Calculated properties

* ZrTe2 (space group P63mc): r²SCAN+rVV10 formation energy -1.05 eV per atom [observed: ZrTe2 (P-3m1): formation enthalpy = -294.1 kJ/mol, or -1.016 eV/atom (powder, 298.15 K, fluorine combustion calorimetry)]
* K2Ge2SiO7 (space group P21), (001) surface: r²SCAN+rVV10 ionization potential 3.98 eV
* cubic Laves phase YRh<sub>2</sub> (100): DFT (r2SCAN) work function 3.61 eV
* Ba4Mg4SbAs3F4 (space group P4mm): DFT (r2SCAN) volume 24.0 Å³ per atom
* cubic LiTiPd<sub>2</sub> (111) (space group Fm-3m, cubic): DFT (r2SCAN) surface energy 1.41 J/m²
* tetragonal ZrFe<sub>2</sub>Si<sub>2</sub> (001) (space group I4/mmm, tetragonal), slab: large: DFT (r2SCAN) adsorption energy of Cl by r2SCAN -2.71 eV, adsorption energy of OH by r2SCAN -1.96 eV, adsorption energy of Cl less that of OH by r2SCAN -0.75 eV
* rhombohedral CsLa<sub>8</sub>Au<sub>2</sub>Ge<sub>2</sub>As<sub>5</sub>Te<sub>2</sub> (space group R-3m, rhombohedral): r²SCAN+rVV10 surface energy of the lowest termination of the easiest face 0.48 J/m², work function of the lowest termination of the easiest face 0.95 eV
* thortveitite-type In<sub>2</sub>Si<sub>2</sub>O<sub>7</sub> (110): r²SCAN+rVV10 semilocal ionisation energy 7.86 eV, semilocal electron affinity 4.23 eV
* rhombohedral ZnSi(BO<sub>3</sub>)<sub>2</sub> (space group R-3, rhombohedral): HSEsol net magnetic moment 0.00 μB per atom
* hexagonal Ba<sub>2</sub>Sr<sub>3</sub>Rh<sub>9</sub>P<sub>7</sub> (11-20) (space group P-6, hexagonal): DFT (r2SCAN) surface energy 0.88 J/m²
* monoclinic LiCaLuMg<sub>3</sub>N<sub>4</sub> (space group P2<sub>1</sub>/m, monoclinic): DFT (r2SCAN) volume 12.3 Å³ per atom
* chalcopyrite AgGaSe<sub>2</sub> (102): DFT (r2SCAN) surface energy 0.38 J/m²
* cubic Mg<sub>4</sub>Ir<sub>7</sub>Si<sub>6</sub> (110) (space group Im-3m, cubic): DFT (r2SCAN) surface energy 1.74 J/m²
* hexagonal AcF<sub>3</sub> (space group P6<sub>3</sub>/mmc, hexagonal): DFT (r2SCAN) bulk modulus 110 GPa
* Mo2Pd (space group P-1): DFT (r2SCAN) volume 15.4 Å³ per atom
* orthorhombic Mg<sub>6</sub>ZnAlSbTe<sub>7</sub> (space group Pma2, orthorhombic): r²SCAN+rVV10 shear modulus 16 GPa, Young's modulus 42 GPa
* wurtz-stannite Cu<sub>2</sub>CdSiSe<sub>4</sub>: an optimally tuned hybrid (PBE-based, with a spin-orbit correction) computed excess of the least direct gap over the band gap, by the optimally tuned hybrid 0.00 eV
* monoclinic NaNb<sub>3</sub>O<sub>8</sub> (space group P2<sub>1</sub>/m, monoclinic): r²SCANh computed band gap 3.65 eV
* Co13Ir2 (space group P-1): DFT (r2SCAN) formation energy 0.02 eV per atom
* MgCdAs4 (space group P21/c), (110) surface: DFT (r2SCAN) surface energy 0.39 J/m²
* tetragonal ZnBeS<sub>2</sub> (space group P4<sub>1</sub>2<sub>1</sub>2, tetragonal): hybrid DFT (HSE06) computed least direct gap 4.60 eV, density 3.25 g/cm³, energy above competing phases 67 meV/atom
* trigonal Li<sub>2</sub>CaMg<sub>2</sub>HfN<sub>4</sub> (space group P-3m1, trigonal): r²SCAN+rVV10 density 4.94 g/cm³, energy above competing phases 84 meV/atom, cohesive energy 4.66 eV/atom
* cubic antiperovskite Ni<sub>3</sub>ZnN: DFT (r2SCAN) density 8.21 g/cm³, energy above competing phases -8 meV/atom, cohesive energy 4.22 eV/atom, states at Fermi level 0.48 per eV per atom
* KPtGa6 (space group P4/nmm): DFT (r2SCAN) volume 19.7 Å³ per atom
* orthorhombic NaHoCd<sub>2</sub>O<sub>4</sub> (space group Cmmm, orthorhombic): an optimally tuned hybrid (PBE-based) (remark: 4f levels left out) computed excess of the least direct gap over the band gap, by the optimally tuned hybrid 0.00 eV, tuned share of exact exchange at short range 22.0 %, spread of the Wannier function that it's tuned on 1.28 Å²
* monoclinic Ti<sub>2</sub>Co<sub>2</sub>AlSi (100) (space group P2<sub>1</sub>/m, monoclinic): DFT (r2SCAN) surface energy 1.98 J/m²
* orthorhombic Cs<sub>4</sub>TaIn<sub>5</sub>P<sub>8</sub> (space group I222, orthorhombic): r²SCAN+rVV10 shear modulus 16 GPa, Young's modulus 41 GPa
* InGa2AlO6 (space group P21/m): hybrid DFT (HSE06) computed least direct gap 4.14 eV
* orthorhombic LaRu<sub>2</sub>Si (space group Pnma, orthorhombic): r²SCAN+rVV10 volume 17.5 Å³ per atom
* tetragonal ZnSiTeO<sub>6</sub> (space group P4<sub>2</sub>nm, tetragonal): DFT (r2SCAN) net magnetic moment 0.00 μB per atom
* trigonal MgIn<sub>4</sub>SnTe<sub>4</sub>I<sub>3</sub>Br (space group P3m1, trigonal): DFT (r2SCAN) formation energy -0.68 eV per atom
* BaHgSe2 (space group Pnma): r²SCAN+rVV10 shear modulus 17 GPa, Young's modulus 43 GPa